Calculated properties

rhombohedral antimony sulfide (Sb2S3) (R-3m, No. 166) was studied in PBE+D3(BJ), where its lattice constant a equals 3.878 Å, its lattice constant c equals 27.18 Å, its density equals 4.780 g/cm³, its mean distance to the nearest neighbour equals 2.705 Å, its shortest distance from Sb to its first shell of neighbours equals 2.664 Å and its longest distance from Sb to its first shell of neighbours equals 2.868 Å. When Sb2S3 (Pnma) is measured, the density is 4.64 g/cm³ (288 to 298 K).
Within MACE-MPA-0 (machine-learned potential), monoclinic Zr2Ta3C5 (C2/m, No. 12) (+2.25% biaxial strain parallel to (001)) is found to have a volume of 12.2 Å³ per atom.
rhombohedral silver tantalate (AgTaO3) (R-3c, No. 167) was studied in GGA-PBEsol (remark: doubtful), where its static dielectric constant equals 249.7. In the lab, AgTaO3 (R-3c) shows a static permittivity of 150 (powder, dielectric measurement at 1 MHz).
KGaSe2 (I-42d) was studied in GGA-PBE, where its hole mass (harmonic mean over directions) equals 0.596 m_e, its elastic constant C11 equals 55.92 GPa, its elastic constant C12 equals 18.97 GPa, its elastic constant C13 equals 17.54 GPa and its elastic constant C33 equals 20.75 GPa.
trigonal Ti3Mo3Al2C4 (P3m1, No. 156) (pressure: 5 GPa) was studied in r²SCAN, where its change in volume equals -2.312 %.
rhombohedral TiCrCSi (R3m, No. 160) was studied in PET-OMat-S (machine-learned potential), where its lowest optical phonon at the zone centre (negative if imaginary) equals 145.6 cm⁻¹.
orthorhombic Mn3AuZn2 (Cmmm, No. 65) (uniaxial [001] strain of +1.6%) was studied in r²SCAN+rVV10, where its magnetic moment equals 1.87 μB per atom.
Within r²SCAN+D3(BJ), zinc-blende gallium(III) nitride (remark: doubtful: it includes the strain energy of another functional's geometry) is found to have a formation energy of -0.65 eV per atom. In experiments on GaN (P63mc), the formation enthalpy is -160 kJ/mol.
trigonal ScAlN2 (P3m1, No. 156) was studied in GGA-PBE, where its density equals 3.307 g/cm³, its mean distance to the nearest neighbour equals 1.953 Å, its lattice constant a equals 3.338 Å, its lattice constant c equals 5.200 Å and its mean distance from the Al site to its first shell of neighbours equals 1.894 Å.
trigonal GaIn3N4 (P3m1, No. 156) was studied in GGA-PBE, where its density equals 6.498 g/cm³, its mean distance to the nearest neighbour equals 2.098 Å, its lattice constant a equals 3.493 Å, its lattice constant c equals 11.37 Å and its mean distance from the In site to its 4 nearest neighbours equals 2.164 Å.
rhombohedral YCo3 (R-3m, No. 166) (-2.4% biaxial strain parallel to (0001)) was studied in r²SCAN, where its magnetic moment equals 0.95 μB per atom. Experiment gives unstrained YCo3 (R-3m) a saturation moment per atom of 0.38 μB (crystalline, average Co moment).
hexagonal SnWTe4 (P-6m2, No. 187) was studied in optB88-vdW (remark: doubtful: it includes the strain energy of another functional's geometry), where its formation energy equals 0.04 eV per atom.